Calculated properties

With optB88-vdW, we obtain for a neutral Sn-on-S antisite (site 3 of 4) in SnMo3S8 [P-6m2] (36-atom cell, from the pure elements) (remark: doubtful: it includes the strain energy of another functional's geometry) a ΔE$_f$ of 3.24 eV.
With PBE, we obtain for an As-for-S substitution (As$_\text{S}$) in Cu$_2$H$_2$OS [#6] (at a (001) biaxial strain of +0.8% (ordered structure's axes), site fraction 1/4) a substitution energy E$_{sub}$ of 0.80 eV.
Calculations on V$_2$RuCoSi$_2$ [#31] with MACE-MPA-0 (machine-learned potential) yield a volume of 12.9 Å3/atom.
Calculations on a P-for-Se substitution (P$_\text{Se}$) in HfZrCSe [#160] (biaxial ε$_∥$ = -2.4% on (0001), 14.3% P) with PBEsol yield a cell length a of 3.352 Å, a unit-cell parameter c of 18.88 Å, a mean dopant–neighbour distance over the 6 closest atoms of 2.696 Å and a relative change in volume per atom of -0.827 %.
With vdW-DF-cx, we obtain for a (001)-cut slab of AgCl (thickness ≈ 11 Å, K substituted for the outermost Ag) a calculated electronic band gap of 1.41 eV.
With r2SCAN+D3(BJ), we obtain for Sn$_2$PtSSe$_5$ [#8] a directionally averaged hole effective mass (harmonic mean) of 0.416 m_0.
With MACE-MPA-0 (machine-learned potential), we obtain for neutral antisite Al on the Pt sublattice (Al$_\text{Pt}$) in RuCo$_2$PtAl$_4$ [#65] (in-plane biaxial strain of -1.5%, (001)-oriented ({100} in the tetragonal setting), supercell size 32 atoms, elemental reference states) a ΔE$_f$ of 1.66 eV.
Calculations on the NiAs-type PtSn(10$\bar{1}$0) surface (slab thickness = 14.3 Å) with WC yield a DOS near E$_F$ (about ±0.2 eV) of 0.441 states/eV per atom.
With LDA, we obtain for Sb$_4$Se$_3$SI$_4$ [#6] (remark: doubtful: it includes the strain energy of another functional's geometry) a ΔE$_{mix}$ vs. Pnma SbSeI and Pnma SbSI of 1.809 meV atom⁻¹.
With rVV10, we obtain for a sheet of VMoO5 [P4/n] (2 layers) a net spin moment of 0.14 μB per atom.
Calculations on a neutral Ge vacancy defect (Vac$_\text{Ge}$) (site 4 of 4) in Sn$_3$Si$_5$C$_4$Ge$_4$ [#156] (pure-element reservoirs, 48-atom supercell) with optB88-vdW (remark: doubtful: it includes the strain energy of another functional's geometry) yield a ΔE$_f$ of -2.30 eV.
Calculations on HfS3 [P21/m] with PBE+D3(BJ) yield a cell length a of 5.045 Å, a unit cell dimension b of 3.573 Å, a unit-cell parameter c of 8.876 Å, a volumetric mass density of 5.746 g cm⁻³, a mean nearest-neighbour distance of 2.333 Å and an interaxial angle β in the conventional cell of 97.13 degrees. Measurements on it find a = 5.114, b = 3.608, c = 8.974 Å (monoclinic ZrSe3-type, powder XRD, on the paper's own axes) and a density of 5.7 g/cm³.
With MS2, we obtain for the hexagonal Laves phase ZrAl$_2$(10$\bar{1}$0) surface (slab thickness = 4.6 Å) a DOS near E$_F$ (about ±0.2 eV) of 0.820 states/eV per atom.
Calculations on the (001) surface of TaW2 [Fmmm] (6.8 Å film) with PW91 yield a WF of 4.56 eV.
With PBE, we obtain for In$_2$Si$_2$O$_7$ [#12] a calculated electronic band gap of 2.99 eV.
Calculations on LiFeAs [P4/nmm] with PBE yield a cell length a of 3.780 Å, a unit-cell parameter c of 6.121 Å, a volumetric mass density of 5.228 g cm⁻³, a mean nearest-neighbour distance of 2.460 Å and a shortest interatomic distance of 2.340 Å. Experimentally, LiFeAs (P4/nmm) has a = 3.77, c = 6.319 Å (single crystal, 90 K, single-crystal X-ray diffraction).
With PBE+D3(BJ), we obtain for neutral antisite Ti on the Mo sublattice (Ti$_\text{Mo}$) in WMo$_2$TiSe$_8$ [#187] (calculated in a cell of 36 atoms) a DOS near E$_F$ (about ±0.4 eV) of 0.334 states/eV per atom.
With PBE, we obtain for a (100)-cut slab of RuNi (t$_{film}$ ≈ 8 Å, surface ∥ parent {111}_cubic, outermost Ni → Cu) a DOS near E$_F$ (about ±0.2 eV) of 1.115 states/eV per atom.
Calculations on the ZrN(10$\bar{1}$0) surface [#194] (slab thickness = 5.5 Å) with r2SCAN yield a DOS near E$_F$ (about ±0.2 eV) of 0.307 states/eV per atom.
With PBEsol, we obtain for Pb$_2$SnSeTe$_2$ [#44] a volume of 30.9 Å3/atom.
With r2SCAN, we obtain for the SnGeN$_2$(010) surface [#46] (slab thickness = 11.5 Å) (remark: doubtful: it includes the strain energy of another functional's geometry) a surface energy γ of 1.21 J m⁻².
With PBE, we obtain for Zr$_2$GeSiO$_8$ [#82] a formation enthalpy of -2.77 eV/atom.
Calculations on a neutral Se vacancy defect (Vac$_\text{Se}$) (next to 3 W) in HfWS$_2$Se$_2$ [#156] (pure-element reservoirs, 24-atom supercell) with rVV10 yield a ΔE$_f$ of 3.47 eV.
Calculations on TiCu$_2$ [#63] with r2SCAN yield a DOS near E$_F$ (about ±0.2 eV) of 0.516 states/eV per atom.
Calculations on the MoCoNiCu(100) surface [#119] (slab thickness = 7.2 Å) with AM05 (remark: doubtful: it includes the strain energy of another functional's geometry) yield a surface energy γ of 3.02 J m⁻².
Calculations on the 1T-NiTe$_2$(11$\bar{2}$0) surface [#164] (slab thickness = 9.6 Å) with PBEsol yield a WF of 4.68 eV. In the lab, NiTe2 (P-3m1) shows a work function of 4.5 eV (single crystal, (0001) face, 300 K, low-energy cutoff in two-photon photoemission).
Calculations on the YTaSi$_2$(010) surface [#26] (slab thickness = 15.9 Å) with r2SCAN yield a WF of 3.21 eV.
With PBE+D3, we obtain for the (110) surface of CuSe [F-43m] (9.6 Å film) (remark: doubtful: it includes the strain energy of another functional's geometry) a surface energy γ of 0.75 J m⁻².
Calculations on Mo3ReS5Te3 [Pm] with rev-vdW-DF2 (remark: doubtful) yield a DOS near E$_F$ (about ±0.4 eV) of 0.337 states/eV per atom.
With PBEsol, we obtain for rock-salt LaS [#225] a calculated electronic band gap of 0.00 eV. Experiment gives it a band gap of 0 eV (a metal, no gap).
Calculations on RuPt [#187] with r2SCAN yield a cell length a of 2.754 Å, a unit-cell parameter c of 4.406 Å, a volumetric mass density of 16.99 g cm⁻³, a mean nearest-neighbour distance of 2.717 Å and a shortest interatomic distance of 2.717 Å.
Calculations on the (100) surface of WTiO4 [Imm2] (6.0 Å film) with r2SCAN yield an E$_{vac}$ − E$_{VBM}$ of 3.97 eV.